Calculated properties

CuAu$_2$ZnGa (#11)
functional: DFT (r2SCAN)
cell volume per atom: 15 A^3/atom

CoNiCuGe (#216)
functional: DFT (r2SCAN)
cell volume per atom: 11 A^3/atom

Y$_3$HfIr$_4$ (#123)
functional: DFT (r2SCAN)
cell volume per atom: 19 A^3/atom

Ag8Sb (I4/mmm)
functional: DFT (r2SCAN)
cell volume per atom: 18 A^3/atom

FeH2I5 (P21/m)
functional: r2SCAN+U+rVV10
cell volume per atom: 36 A^3/atom

CaAg$_6$In$_6$ (#71)
functional: DFT (r2SCAN)
cell volume per atom: 21 A^3/atom

BaYTe2 (No. 160)
functional: r2SCAN+rVV10
cell volume per atom: 35 A^3/atom

Cu$_2$InCrO$_4$ (#164)
functional: r2SCAN+U
cell volume per atom: 12 A^3/atom

Ca$_6$In$_5$Sn (#65)
functional: DFT (r2SCAN)
cell volume per atom: 28 A^3/atom

TaV$_4$Fe$_5$ (#123)
functional: DFT (r2SCAN)
cell volume per atom: 13 A^3/atom

KCa$_3$SbO$_6$ (#167)
functional: DFT (r2SCAN)
cell volume per atom: 14 A^3/atom

zirconium disilicide (ZrSi$_2$) (#70)
functional: DFT (r2SCAN)
cell volume per atom: 17 A^3/atom
observed: ZrSi2 (Cmcm): volume 16.79 Å³/atom (diffraction)